r²SCAN+U gives Cs2CdFeO4 [I-4] a mean atomic volume of 19.3 Å3/atom.
r²SCAN+rVV10 gives YCuBr4 [I41/a] a mean atomic volume of 25.8 Å3/atom.
PBE predicts that CoAl(BO3)2 [R-3] has a mean atomic volume of 8.1 Å3/atom.
r2SCAN predicts that NbWOsB [Cmc21] has a mean atomic volume of 13.3 Å3/atom.
r2SCAN gives MnCoAs [Pnma] a mean atomic volume of 13.3 Å3/atom.
r²SCAN+U gives CaFe3O5 [Cmcm] a mean atomic volume of 10.7 Å3/atom. As measured, CaFe3O5 (Cmcm) has a volume of 10.62 Å³/atom (diffraction).
PBE predicts that Li2MnF4 [Pmn21] has a mean atomic volume of 14.1 Å3/atom.
r²SCAN+U gives K2Ni3F12 [R-3m] a mean atomic volume of 13.7 Å3/atom.
PBE predicts that Na2NiO2 [Immm] has a mean atomic volume of 12.7 Å3/atom. Experiment gives Na2NiO2 (Cmc21) a volume of 11.84 Å³/atom (diffraction).
r2SCAN predicts that RaBaReO4 [I4mm] has a mean atomic volume of 16.1 Å3/atom.
r2SCAN gives Hf9Ta3Re2 [P63/mmc] a mean atomic volume of 20.6 Å3/atom.
PBE predicts that Ti2Ga [I4/mcm] has a mean atomic volume of 16.7 Å3/atom. In experiments on Ti2Ga (P63/mmc), the volume is 16.15 Å³/atom (diffraction).
r2SCAN predicts that Li3AsF6 [Fmm2] has a mean atomic volume of 11.3 Å3/atom.
r2SCAN gives CrSi2 [Fddd] a mean atomic volume of 11.6 Å3/atom. Experiment gives CrSi2 (P6422) a volume of 12.02 Å³/atom (diffraction).
r²SCAN+rVV10 gives NaCa2N6 [I4/mmm] a mean atomic volume of 12.4 Å3/atom.
PBE predicts that GdTaN2 [P63/mmc] has a mean atomic volume of 12.4 Å3/atom.
r²SCAN+rVV10 predicts that (CO2)(BrCl) [P21] has a mean atomic volume of 20.9 Å3/atom.
r2SCAN predicts that LiCr3O8 [C2/m] has a mean atomic volume of 11.7 Å3/atom.
r2SCAN gives Sc3MgRu2 [P4/mmm] a mean atomic volume of 18.9 Å3/atom.
r²SCAN+U predicts that VO [Cmcm] has a mean atomic volume of 10.0 Å3/atom. When VO (Fm-3m) is measured, the volume is 8.57 Å³/atom (diffraction).
PBEsol gives AuCrO2 [R-3m] a mean atomic volume of 11.6 Å3/atom.
r²SCAN+rVV10 gives KCrBr3 [Cc] a mean atomic volume of 28.5 Å3/atom.
r2SCAN predicts that CdSnP8 [P1] has a mean atomic volume of 22.1 Å3/atom.
r2SCAN gives Li8SnSi [C2/m] a mean atomic volume of 16.7 Å3/atom.